Task: estimate the r²SCAN result for MgGa2GeN4 (Pc).
Answer: κ_ph,a (300 K, r2SCAN BTE) 87.03 W m⁻¹ K⁻¹, lattice thermal conductivity along the b axis at 300 K (BTE, r2SCAN) 78.88 W m⁻¹ K⁻¹, lattice contribution to the c-axis thermal conductivity at 300 K from Boltzmann transport theory at the r2SCAN level 97.27 W m⁻¹ K⁻¹, MFP below which phonons contribute 50% of κ_lat at 300 K (r²SCAN, BTE) 459.6 nm, isotopically pure average lattice thermal conductivity at 300 K (r2SCAN, BTE) 94.32 W m⁻¹ K⁻¹ and four-phonon scattering rate of heat-carrying phonons normalized to their total rate at 300 K (Boltzmann equation, r2SCAN functional) 2.7 %

Q: What does r²SCAN give for the (131) surface of LaPd4Ag (Cmmm)?
A: The electron work function is 4.2 eV.

Task: estimate the LDA result for ReRuB4 (P-6m2).
Answer: TDDFT reflectance at 58.4 nm 40.4 %, TDDFT reflectance at 30.4 nm 1.05 %, absorption length at 58.4 nm (TDDFT) 5.7 nm and absorption length at 30.4 nm (TDDFT) 31.3 nm

Task: estimate the r²SCAN result for LiSrAsO4 (P6_3).
Answer: B_0 65 GPa

Task: estimate the r²SCAN+U result for KFe3Ti3NbO12 (R3).
Answer: mean atomic volume 11 Å^3/atom

Task: estimate the r²SCAN result for Ti2Co4BeSi (I41/amd).
Answer: pressure derivative of the highest zone-centre vibrational frequency 3.82 cm⁻¹ per GPa, −∂ln ω/∂ln V of the highest-frequency phonon at Γ 1.51, Raman pressure coefficient ∂ω/∂p (highest-frequency Raman line) 3.82 cm⁻¹ per GPa, minimum Grüneisen parameter of zone-center modes above 50 cm⁻¹ 0.94, hydrostatic bulk modulus 190 GPa and maximum phonon frequency ω_max at the Gamma point (no NAC) 481 1/cm

Task: estimate the r²SCAN+rVV10 result for chalcopyrite zinc silicon diphosphide (I-42d).
Answer: B_0 96 GPa
Experimentally, ZnSiP2 (I-42d) has a bulk modulus of 97.5 GPa (powder).

Q: What does r²SCAN+rVV10 give for Tl5VO5 (I-4)?
A: The mean atomic volume is 21 Å^3/atom.